Compound, Space group, expt., Functional, Result
Co15Mn2Th2, R-3m, -, r²SCAN, magnetization M 1.6 Bohr magnetons per atom
Sr6Ni, Pnma, -, r²SCAN, calculated band-gap energy 0.0 eV
ZnCo7, P-6m2, -, the RPA on formation and cohesion (on r2SCAN's orbitals), cohesive energy in the random-phase approximation 3.79 eV/atom
bcc SF6, Im-3m, SF6 (C2/m): volume 12.64 Å³/atom (diffraction), r2SCAN+rVV10, cell volume per atom 13 A^3/atom
spinel Ni2GeO4(310) surface, -, -, r²SCAN, surface energy γ 1.8 J/m2
CdZnSi2P4, I-4, -, HSE, calculated smallest valence-to-conduction band separation at the same k-point 2.12 eV; crystallographic density Dx 3.69 g/cm3; formation energy ΔEcp relative to the most competing phases 11 meV per atom
CuNaS2(110) surface, P21/c, -, r2SCAN+rVV10, surface energy γ 0.4 J/m2
FeSr2H6, Fm-3m, -, r²SCAN, crystallographic density Dx 3.88 g/cm3; formation energy ΔEcp relative to the most competing phases -140 meV per atom; energy of cohesion 3.05 eV/atom